Calculations on In6SbAs2P3 [P31m] (-2% isotropic strain within the (0001) plane) with PBEsol0 yield a computed energy band gap of 1.04 eV.
With DFT-LDA, we obtain for Sn4C3Ge [P3m1] (P = 2 GPa) a computed energy band gap of 0.00 eV.
With PBE+U, we obtain for Cs2VO3 [Cmcm] a mean atomic volume of 20.3 A^3/atom.
With DFT (PBEsol), we obtain for W3VS7Se [P3m1] (remark: doubtful: it includes the strain energy of another functional's geometry) a formation enthalpy of -0.93 eV per atom.
Calculations on Zn3PbSn2P6 [P-4m2] (-3.6% biaxial strain in the (100) plane, other dimensions held) with DFT (PBE) yield a mean nearest-neighbour distance of 2.380 Å, a shortest Pb–X distance (X in the first shell) of 2.563 Å and a largest Pb–ligand distance in the first coordination shell of 2.575 Å.
With PBE0@PBE, we obtain for Sn2GeSi3N8 [Pm] (-3% isotropic strain within the (010) plane) a computed smallest direct gap of 4.226 eV.
Calculations on orthorhombic FeSe [Cmme] (-1.5% isotropic strain within the (001) plane) with r2SCAN+rVV10 yield a computed energy band gap of 0.00 eV.
Calculations on PbTiO2Te [P4/mmm] with DFT (PBEsol) yield a mean atomic volume of 18.1 A^3/atom.
With DFT (PBEsol), we obtain for HfTi3 [Imm2] a length of lattice vector a of 2.991 Å, a length of lattice vector b of 9.393 Å, a lattice parameter c of 5.129 Å, a density ρ of 7.424 g/cm3, a mean nearest-neighbour distance of 2.886 Å and a shortest Ti–X distance (X in the first shell) of 2.879 Å.
With DFT (PBEsol), we obtain for KNbH3 [Pm-3m] (+2% (111) biaxial strain, out-of-plane dimension fixed) a computed energy band gap of 0.00 eV.
With PBE+D3(BJ)-ATM, we obtain for KSrCO3F [P-6m2] (+1.5% uniaxial deformation along [0001]) an average electron effective mass of 0.61 m_e.
Calculations on SiGe [P63mc] (-3% biaxial strain in the (0001) plane) with GFN1-xTB (tight binding) (remark: without LO-TO splitting) yield a highest phonon wavenumber at q = 0 (without LO–TO splitting) of 481 cm-1. In experiments on Si0.5Ge0.5 (diamond-type random alloy, Fd-3m), the highest zone-centre phonon is 490 cm⁻¹ (film, 300 K, Raman scattering).
With PET-OMAD-S (machine-learned potential), we obtain for ZrSi2O6 [C222] (P = 2 GPa) a mean atomic volume of 16.8 A^3/atom.
Calculations on InAl2P2Sb [P3m1] with GW (G0W0@PBE) yield a computed smallest direct gap of 1.245 eV.
With DFT (r2SCAN), we obtain for β-Fe2PO5 [I4_1/amd] (+0.5% uniaxial deformation along [110]) a mean atomic volume of 11.1 A^3/atom. As measured, unstrained Fe2PO5 (I41/amd) has a volume of 11.13 Å³/atom (17 K, diffraction).
Calculations on a two-dimensional crystal of WMoS4 (uniaxial ΔL/L0 = +2% along the in-plane direction orthogonal to a shortest lattice vector) with GFN1-xTB (tight binding) yield an energy difference ΔE with respect to the unstrained lattice of 3.397 meV/atom and a 2D uniaxial stress σ (positive in tension) of 1.758 N/m.